Simulation summary

When Nb6AlGa (Pm-3, cubic) is calculated with HISS, the calculated energy band gap is 0.00 eV.
When a (100) film of LaBi3 (about 9 Å thick ({110} on the underlying tetragonal axes), with Sb for the outermost Bi) is calculated with HSE, the calculated energy band gap is 0.00 eV.
We ran HSE12s on a (001) film of Y3AlSe2 (about 13 Å thick (on the ordered crystal's own axes), with La for the outermost Y) and found that its calculated energy band gap is 0.00 eV.
When Co4Pt2Cu (R-3m) is calculated with optB88-vdW, the calculated energy band gap is 0.00 eV.
We ran SG4 on a Ca4Se3(11-20) slab (R-3m, rhombohedral) (10.3 Å thick) and found that its calculated energy band gap is 0.00 eV.
When the (111) surface of Ni3Sb (Pm-3m) (6.4 Å film) is calculated with PBEsol+DMFT, the calculated energy band gap is 0.00 eV.
In the lab, Mo2S3Se (alloy, P63/mmc) shows an optical gap of 1.79 eV (1 layer, photoluminescence). When Mo2S3Se (Pmc21, orthorhombic) is calculated with N12-SX, the calculated energy band gap is 1.52 eV.
We ran HISS on a slab model of the (100) surface of Mg2LaZn2 (thickness: approx. 9 Å, indexing: ordered cell, substitution: Ce for outermost La) and found that its calculated energy band gap is 0.00 eV.